Crystal, Symmetry, System, experimental value, Theory, Remark, Result
Hf₅CuSn₃, No. 193, at a pressure of 8 GPa, -, PBE, -, average DOS within approximately ±0.4 eV of the Fermi level 0.661 states/eV per atom
IrPt₃Ni₄Si₈, No. 6, -, -, PBEsol, -, average DOS within approximately ±0.4 eV of the Fermi level 0.271 states/eV per atom
MnFe₂Co₂Ni₇, No. 38, -2.4% (001) biaxial strain, -, PBEsol, -, average DOS within approximately ±0.4 eV of the Fermi level 0.931 states/eV per atom; spin polarization around the Fermi energy -21.74 %; maximum site-projected spin moment 2.907 μ_B; strain energy Es 19.01 meV/atom; avg. in-plane stress (+ = tension) -12.19 GPa
YCu₆Al₆, No. 71, -, -, PBEsol+SOC, -, average DOS within approximately ±0.4 eV of the Fermi level 0.280 states/eV per atom
Nb₄Zn₃In₆Si₃, No. 25, -, -, LDA, -, average DOS within approximately ±0.4 eV of the Fermi level 0.360 states/eV per atom
simple cubic tin, -, -, -, PBE+D3, doubtful, average DOS within approximately ±0.4 eV of the Fermi level 0.585 states/eV per atom
HfNbN₂, No. 5, -, -, PBEsol, -, average DOS within approximately ±0.4 eV of the Fermi level 0.340 states/eV per atom; total energy with respect to the C2/m-ordered phase 19.11 meV/atom
delta-molybdenum mononitride, No. 186, -0.75% (0001) biaxial strain, -, PBEsol, -, average DOS within approximately ±0.4 eV of the Fermi level 0.411 states/eV per atom; strain energy Es 2.714 meV/atom; avg. in-plane stress (+ = tension) -5.032 GPa
NiCuIn, No. 156, -, -, RPBE, -, average DOS within approximately ±0.4 eV of the Fermi level 0.501 states/eV per atom
Ta₃AlC₂ MAX phase, -, +1% (0001) biaxial strain, -, RPBE, -, average DOS within approximately ±0.4 eV of the Fermi level 0.232 states/eV per atom
Ca3Ru2O7, I4/mmm, -, "Ca3Ru2O7 (bilayered Ruddlesden-Popper n=2, field-induced ferromagnetic state, Cmc21): ordered moment 1.73 μB (single crystal, for Ru, magnetisation)", PBE, -, average DOS within approximately ±0.4 eV of the Fermi level 0.371 states/eV per atom; spin polarization around the Fermi energy -30.27 %; maximum site-projected spin moment 1.063 μ_B
CrTaTe₄, No. 10, FM state, -, r2SCAN+rVV10, -, average DOS within approximately ±0.4 eV of the Fermi level 0.322 states/eV per atom; spin polarization around the Fermi energy -0.90 %; maximum site-projected spin moment 3.014 μ_B
manganese (Mn), No. 213, -, -, LDA, -, average DOS within approximately ±0.4 eV of the Fermi level 1.466 states/eV per atom
Sn₅C₇Si₄, No. 156, -, -, rSCAN, -, average DOS within approximately ±0.4 eV of the Fermi level 0.238 states/eV per atom
HfNbTi₂O₈, No. 47, +2% (001) biaxial strain, -, PBEsol, -, average DOS within approximately ±0.4 eV of the Fermi level 0.442 states/eV per atom; strain energy Es 14.54 meV/atom; avg. in-plane stress (+ = tension) 10.28 GPa
WNb₂ReS₈, No. 25, "(001) biaxial strain, ε∥ = -3%, ε⊥ = 0", -, optB88-vdW, -, average DOS within approximately ±0.4 eV of the Fermi level 0.272 states/eV per atom
tritungsten carbide (W₃C), No. 62, -2.4% (010) biaxial strain, -, LDA, -, average DOS within approximately ±0.4 eV of the Fermi level 0.463 states/eV per atom; strain energy Es 28.93 meV/atom; avg. in-plane stress (+ = tension) -14.60 GPa
PtNi2GeSi2, Pmm2, at 4 GPa, -, LDA, -, average DOS within approximately ±0.4 eV of the Fermi level 0.264 states/eV per atom
RuCuAl₄, No. 129, +2% (001) biaxial strain, -, PW91, -, average DOS within approximately ±0.4 eV of the Fermi level 0.429 states/eV per atom; strain energy Es 6.659 meV/atom; avg. in-plane stress (+ = tension) 3.288 GPa
nickel oxide (NiO), -, nanosheet, -, PBEsol, -, average DOS within approximately ±0.4 eV of the Fermi level 0.910 states/eV per atom; spin polarization around the Fermi energy -40.12 %; highest phonon frequency at q = 0 for the cell used in the calculation 597.8 1/cm; maximum site-projected spin moment 0.852 μ_B
FeGeSi, No. 46, "AFM, alternating (100) planes", -, PBEsol, doubtful, average DOS within approximately ±0.4 eV of the Fermi level 0.809 states/eV per atom
Zr₂TaCo₂Si₃, No. 36, "(001) biaxial strain, ε∥ = +1.6%, ε⊥ = 0", -, r2SCAN, -, average DOS within approximately ±0.4 eV of the Fermi level 0.609 states/eV per atom
iron (Fe), No. 229, "AFM, alternating (110) planes", "Fe (Im-3m): ordered moment 2.18 μB (for Fe, spin moment, 3d plus 4s, neutron diffraction)", rSCAN, "doubtful: the cells may differ in a second way, such as a distortion that only some of them made, so their differences needn't come from the stated change", average DOS within approximately ±0.4 eV of the Fermi level 1.133 states/eV per atom; maximum site-projected spin moment 2.139 μ_B
Fe₂Pt₃, No. 166, "AFM, alternating (112̄0) planes", -, PW91, -, average DOS within approximately ±0.4 eV of the Fermi level 1.171 states/eV per atom; maximum site-projected spin moment 2.193 μ_B